First-principles data

We ran HSE06+D3 on Rn (P63/mmc) and found that its theoretical minimum direct band gap is 6.071 eV and its orientationally averaged effective hole mass (harmonic average) is 1.697 m_e. When Ti4Pt2Si3Ge (#38) is calculated with PBEsol+DMFT, the max. long-lived d moment (PM state) is 0.174 μB, the maximum equal-time d-shell moment is 1.655 μB and the quasiparticle mass enhancement is 1.198. When the Mn-Rh-Ga compound MnRh2Ga (#225) is calculated with HSE, the theoretical energy band gap is 0.0 eV. We ran HSE06+D3(BJ) on bismuthinite (bismuth trisulfide) (#62) and found that its theoretical energy band gap is 2.0 eV. Experimentally, Bi2S3 (Pnma) has a band gap of 1.3 eV (orthorhombic). When Ag4TeO4S (#198) (at a pressure of 10 GPa) is calculated with r²SCAN, the unit-cell parameter a is 8.353 angstrom, the crystal density is 7.465 g/cm³, the average nearest-neighbor distance ⟨dNN⟩ is 1.971 angstrom, the distance from oxygen to the closest atom in its first coordination shell is 1.456 angstrom, the longest O–neighbour distance in the first coordination sphere is 1.479 angstrom and the relative volume change is -12.46 %. In experiments on Ag4TeO4S (P213) at ambient pressure, a = 8.626 Å (powder X-ray diffraction). When C8H9NSe (#2) (at a pressure of 1.5 GPa) is calculated with HSE06+D3(BJ), the lowest zone-centre optic mode frequency (negative when imaginary) is 56.37 cm-1. We ran HSEsol on manganese gallium germanide (Mn6GaGe) (#123) ((100) in-plane biaxial strain of -2%) and found that its density of states within about 0.2 eV of the Fermi energy is 0.345 states/eV per atom, its degree of spin polarisation around EF is 19.94 % and its largest local spin magnetic moment μ_spin is 4.383 μB. We ran GGA-PBEsol on Fr4NaAg3S4 (C2/m) and found that its orientationally averaged effective hole mass (harmonic average) is 1.093 m_e.